First-principles data

Q: What does r2SCAN give for tetragonal HgP2 (P4_32_12)?
A: The calculated density is 6.31 g cm⁻³ and the cohesive energy of the solid is 2.42 eV atom⁻¹.

Task: estimate the HSEsol result for chalcopyrite AGSe.
Answer: volume 24.1 A^3/atom
In experiments on it, the volume is 24.26 Å³/atom (diffraction).

Q: What does r2SCAN give for the (11-23) surface of Mo2Co3Si (P63/mmc)?
A: The E_surf is 2.84 J m⁻².

Task: estimate the HSE06 result for orthorhombic Ag2BaSiTe4 (I222).
Answer: calculated band gap Eg 0.39 eV

Task: estimate the the study of a defect (r²SCAN, against HSE06's band edges) result for substitutional selenium on the tin site in orthorhombic Ba4O10Sn3 (Cmce).
Answer: mid-gap defect formation energy in the most favourable chemical-potential limit 1.17 eV

Q: What does r2SCAN give for monoclinic AuTe2Y (Cm)?
A: The volume is 30.7 A^3/atom.

Task: estimate the r2SCAN result for a (201) slab of orthorhombic IrSiZr (Pnma).
Answer: workfunction 4.02 eV

Task: estimate the an optimally tuned hybrid (PBE-based) result for AgGaTeS (Cc).
Answer: tuned fraction of short-range exact exchange 30.3 % and second central moment of the Wannier function used in the tuning procedure 3.09 Å²

Task: estimate the G0W0 from r²SCAN result for orthorhombic potassium sodium hexafluorosilicate (KNaSiF6) (Pnma).
Answer: calculated Eg^G₀W₀ 12.91 eV

Task: estimate the a search for hops corrected in HSE06 (with a learned potential, which alone relaxed some or all structures) result for orthorhombic LuNaO6Ti2 (Pmc2_1) (ion: H, by: interstitial, directions: 1).
Answer: HSE06 diffusion barrier for interstitial hydrogen along the most favourable path 0.492 eV

Q: What does HSE06 give for BaSiN2 (Cmce)?
A: The ΔHf is -1.23 eV atom⁻¹.

Q: What does r2SCAN give for a (01-12) slab of trigonal In2O9Sc4 (P-3c1)?
A: The electron affinity Eea calculated with a semilocal XC functional is 1.63 eV and the ionisation potential from a semi-local functional is 6.11 eV.